| Compound | Space group | Case | Theory | Remark | Theoretical electronic band gap [eV] | measured |
|---|---|---|---|---|---|---|
| magnesium lead tin sulfide MgPbSnS3 | P3m1 | (11-20) surface plane, 4.0 Å slab | LDA | - | 2.1 | - |
| Rb2LiTiCl6 | P-3m1 | - | HSE06 | doubtful: the cells may differ in a second way, such as a distortion that only some of them made, so their differences needn't come from the stated change | 2.6 | - |
| Sc-Rh-Al compound Sc3Rh2Al | P4/mmm | (101) surface plane, 12.3 Å slab | rev-vdW-DF2 | - | 0.0 | - |
| HgZn2SSe2 | Imm2 | - | HISS | - | 1.8 | - |
| copper indium selenide Cu3InSe4 | I-42m | - | HISS | - | 0.0 | - |
| ilmenite-type ZnSnO3 | R-3 | (10-11) surface, 8.7 Å film | HSE06 | - | 3.0 | bulk ZnSnO3 (R-3): band gap 3.7 eV (powder, optical absorption) |
| Sc-Fe-Co compound Sc2FeCo3 | P63/mmc | (10-10) surface plane, 8.4 Å slab | HSE06 | - | 0.0 | - |
| Sc-Co-Cu compound Sc4Co2Cu | R-3m | - | HISS | - | 0.0 | - |
| Ca-Zn-Ga compound CaZnGa3 | - | (100)-oriented slab, ≈8 Å thick, Ca → Mg substitution at the outermost Ca sites | r²SCAN | - | 0.0 | - |
| Na2ZnSiSe4 | I-4 | (100) surface plane, 6.7 Å slab | HSE06 | - | 3.2 | - |
| Cd2Zn4STe4Se | Cm | - | GW (G0W0@r2SCAN) | - | 1.6 | - |
| Ba-Sr-Pd-Ga compound BaSrPdGa | R3m | (11-20) surface plane, 4.4 Å slab | r²SCAN | - | 0.0 | - |